| formula | space group | system | functional | remark | theoretical bandgap [eV] | expt. |
|---|---|---|---|---|---|---|
| Hf2TiS3Se3 | Cm | - | HSEsol | - | 0.9 | - |
| ordered Cd₀.₂₅Mg₀.₂₅Hg₀.₅S₀.₂₅Te₀.₇₅ | Pm | - | PBEsol | doubtful: the gap is so narrow that the bands may be crossed or inverted | 0.0 | - |
| ordered In₀.₅Al₀.₅P₀.₅Sb₀.₂₅As₀.₂₅ | Pm | - | B3LYP | - | 1.4 | - |
| ordered Ga₀.₅Al₀.₅As(112̄0) surface | P3m1 | 4.0 Å thick | HSE06@PBE | - | 2.6 | - |
| Al2GeSiO7 | Cm | (010) surface, 11.8 Å film | LAK | - | 3.7 | - |
| AlInO₃(101̄0) surface | P6₃/mmc | 11.4 Å thick | rev-vdW-DF2 | - | 1.3 | - |
| K₃Au₃Sb₂ | R3̄m | - | PBE | - | 1.1 | - |
| ilmenite-type zinc metastannate | - | - | rSCAN | - | 2.1 | band gap 3.7 eV (powder, optical absorption) |
| TaRe | Cmmm | - | PBEsol | - | 0.0 | - |
| GaAlNAs(112̄0) surface | P3m1 | 5.4 Å thick | PBE | - | 0.5 | - |
| fergusonite yttrium niobate(010) surface | - | 16.4 Å thick | HSE06@PBE | - | 5.4 | bulk YNbO4 (C2/c): band gap 4.1 eV |
| HfSiC₂(112̄0) surface | R3m | 6.6 Å thick | LDA | - | 0.8 | - |